Crystal  Space group  Case  Theory  Remark  Result  experiment
AgCu₂Ni  P4mm, #99  -  SevenNet-0 (machine-learned potential)  -  shear modulus (Hill average) 30.12 GPa; Young's modulus (Hill average) 84.24 GPa; elastic constant C11 182.4 GPa; elastic constant C12 109.1 GPa; elastic constant C13 131.5 GPa; elastic constant C33 140.6 GPa  -
ZrHfN2  P4/mmm  -  r²SCAN  without LO-TO splitting  highest zone-center phonon 521 cm-1  -
ordered GeS₀.₅Te₀.₅  Cm, #8  +2.4% strain along the [100] axis, no transverse cell relaxation  PBE  -  electron effective mass 0.18 m_e  -
hexagonal O₃Y₂  P3̄m1, #164  biaxial ε∥ = +3%, (112̄0) plane  PBEsol  -  calculated smallest direct gap 4.149 eV  unstrained O3Y2 (Ia-3): band gap = 5.6 eV (approximate)
cristobalite-like BO₄P  -  -  PBE  -  calculated smallest direct gap 7.477 eV  -
AsBiGaIn  Pmm2, #25  biaxial ε∥ = +2.4%, (100) plane  PBE  -  longest distance from As to its first shell of neighbours 2.745 Å; strain normal to the (100) plane -2.257 %  -
SnGeSi6  R3m  -  PET-OMAD-S (machine-learned potential)  -  formation energy 0.07 eV/atom  -
C₂SiZr  P3m1, #156  at a pressure of 6 GPa  PBEsol  doubtful: the gap is so narrow that the bands may be crossed or inverted  calculated band gap 0.05 eV  -
LiO₂Sc  P4₁2₁2, #92  with the lattice vectors of LiAlO₂  PBEsol  -  mean distance to the nearest neighbour 1.814 Å; mean distance from the Sc site to its 4 nearest neighbours 1.927 Å  -
C₂HfSi  R3m, #160  -  LDA  doubtful  hole mass (harmonic mean over directions) 1.156 m_e  -
GaInPSb  P3m1, #156  with the lattice vectors of InGaAsSb  PET-OMAD-S (machine-learned potential)  -  bulk modulus 42 GPa  -
F₆KMn₂Rb  Fm3̄m, #225  under biaxial strain of +2.25% in the (001) plane, other dimensions fixed  PBE  -  mean distance to the nearest neighbour 2.341 Å; shortest distance from F to its first shell of neighbours 2.137 Å; longest distance from F to its first shell of neighbours 2.186 Å  -
wurtzite SeZn  P6₃mc, #186  biaxial ε∥ = -2.4%, (101̄0) plane  PET-OMAD-S (machine-learned potential)  -  volume 21.8 Å³/atom  unstrained SeZn (P63mc): volume = 22.39 Å³/atom (diffraction)
ordered Ge₀.₂₅Si₀.₇₅O₂  C2, #5  biaxial ε∥ = +2%, (001) plane  RPBE  -  hole mass (harmonic mean over directions) 2.401 m_e  -
CdMg₂O₆Zn₃  Cm, #8  -2.25% strain along the [001] axis, no transverse cell relaxation  LDA  -  calculated smallest direct gap 1.161 eV  -
GeSi₄Sn  P3m1, #156  -0.75% uniaxial deformation along [11̄00]  GFN1-xTB (tight binding)  -  volume 23.8 Å³/atom  -
ordered In₁.₅Ga₀.₅O₃  R3, #146  -  HSEsol  -  calculated smallest direct gap 2.678 eV  -
rock-salt InSb  Fm-3m  -  PW91  -  volume 29.1 Å³/atom  InSb (F-43m): volume = 33.85 Å³/atom (diffraction)
Ag₂AlMg  Fm3̄m, #225  -  vdW-DF-C09  -  elastic constant C44 68.60 GPa; Poisson's ratio (Hill average) 0.320  -
CuIr  Cmmm, #65  -  PBEsol  -  calculated band gap 0.00 eV  -
NbWTe4  Pmn21  -  PBE+D3(BJ)  -  volume 24.8 Å³/atom  -
alpha-BiFeO₃  -  at a pressure of 10 GPa  mBJ  -  calculated band gap 2.22 eV  -
Ba₂O₉PbSn₃  P4/mmm, #123  at a pressure of 10 GPa  HSE06@PBE  -  calculated smallest direct gap 4.014 eV  -
CoKO₂  I4̄, #82  under biaxial strain of +1.5% in the (001) plane, other dimensions fixed  PBEsol+U  -  largest spin moment on one atom 2.808 μB  -